compound, space group, system, method, remark, result, experimental value
RbMgTlF4, "I4mm, #107", -1.2% (001) biaxial strain, r2SCAN meta-GGA, -, V/N 16 Å^3/atom, -
Sr5Mg3Ge4, "P-43m, #215", -, DFT-LDA, doubtful: it includes the strain energy of another functional's geometry, formation enthalpy -0.4 eV atom⁻¹, -
Mg2HfTaN4, P2/m, -, SCAN, -, density of states N(E) averaged over approximately EF ± 0.2 eV 0.192 states/eV per atom, -
Cs3CdH5, "I4/mcm, #140", -, HISS, -, computed band-gap energy 4.0 eV, -
Si2GeSn, Fmm2, "+1.5% uniaxial strain along [001], other dimensions held", GGA-PBEsol, -, strain energy 1.850 meV/atom; tension-positive uniaxial stress 1.669 GPa, -
CdHfZn, "I4mm, #107", -, r2SCAN+rVV10, -, V/N 18 Å^3/atom, -
AgCd2InS4, "I-42m, #121", -, PET-OMat-S (machine-learned potential), -, V/N 26 Å^3/atom, -
ScIn2Ga2N5, R3m, -, DFT-LDA, -, me* 0.14 m_0, -
NaLi2LaP2, P-3m1, -, GGA-PBEsol, -, V/N 19 Å^3/atom, -
W3V, Fm-3m, -, mBEEF, -, density of states N(E) averaged over approximately EF ± 0.2 eV 0.420 states/eV per atom; mean Fermi velocity ⟨vF⟩ 7.641 10⁵ m/s, -
LiScSn2O6, "R3, #146", -, SevenNet-0+D3(BJ) (machine-learned potential), -, arithmetic mean of the Voigt and Reuss shear moduli 65.40 GPa; Hill-averaged Young's modulus 168.9 GPa; C11 231.1 GPa; C12 102.9 GPa; C13 89.99 GPa; C33 194.6 GPa, -
NiCN2, R-3m, -4.5% biaxial strain in the (0001) plane, HSE06 hybrid DFT, -, computed band-gap energy 2.9 eV, -
In5AsSb4, "Cm, #8", -, HSE06 hybrid DFT, -, computed min. direct gap 0.212 eV, -
CsNa2InCl6, R3, -, GGA-PBEsol, -, static dielectric constant κ 7, -
Ca2RuIrGaSi, Pmm2, +4.5% shear strain between [010] and [100], GGA-PBEsol, -, lowest optical-branch frequency at the BZ center (negative for an imaginary mode) 122.8 1/cm, -
rutile-type ruthenium(IV) oxide, -, under +1.12% shear between [100] and [001], GGA-PBEsol, -, λ 0.895; conduction-electron mean free path at 300 K 4.356 nm, -
Hf2PtS5Se, "P3m1, #156", +1% axial strain in the [1-100] direction, rVV10, without LO-TO splitting, ω_max(Γ) 317 1/cm, -
Au3Pd2, "I4/mmm, #139", -, EAM (force field), -, bulk modulus B0 176 GPa, -
In6PAs2Sb3, P3m1, -, r2SCAN meta-GGA, -, formation enthalpy -0.3 eV atom⁻¹, -
Mo2PtNi, "P4/mmm, #123", -, r2SCAN+rVV10, -, V/N 14 Å^3/atom, -
Co9Ni2Ir, "P-62m, #189", -, DFT-LDA, doubtful: it includes the strain energy of another functional's geometry, formation enthalpy 0.0 eV atom⁻¹, -
CdZn3Se3Te, "P3m1, #156", +0.75% axial strain in the [11-20] direction, r2SCAN meta-GGA, -, strain energy 0.275 meV/atom; tension-positive uniaxial stress 0.458 GPa, -
Ba4PbTe5, "I4/mmm, #139", -, HSE06 hybrid DFT, -, lowest optical-branch frequency at the BZ center (negative for an imaginary mode) -62.94 1/cm, -
LaTiP2, "R-3m, #166", -, HSE06 hybrid DFT, doubtful: it includes the strain energy of another functional's geometry, formation enthalpy -1.4 eV atom⁻¹, -
NbTaRuC, "P-6m2, #187", -, GGA-PBEsol, without LO-TO splitting, ω_max(Γ) 659 1/cm, -
Ti3Cu2Al, "P4/mmm, #123", -, DFT-LDA, -, formation enthalpy -0.2 eV atom⁻¹, -
Au2CdPbS2Se2, "Fmm2, #42", -, r2SCAN meta-GGA, -, density of states N(E) averaged over approximately EF ± 0.2 eV 0.352 states/eV per atom, -
AgNCO, Cmcm, -, r2SCAN+rVV10, -, computed band-gap energy 2.5 eV, optical gap 4.0 eV (optical)
LuScSe2O6F2, Pm, -, DFT-LDA, doubtful, mh* (harmonic average over directions) 2.078 m_0, -
CoNi2Cd3, P4/mmm, -, HSE06 hybrid DFT, -, bulk modulus B0 123 GPa, -
Mn2AlSi, "Immm, #71", -, HSE06 hybrid DFT, doubtful: it relaxed to a cell whose proportions differ from the given one's by over 8%, V/N 15 Å^3/atom, -
LaPtSi, "Fdd2, #43", -, GGA-PBEsol, -, computed band-gap energy 0.0 eV, "LaPtSi (tI12, I41md): band gap 0 eV (a metal, no gap)"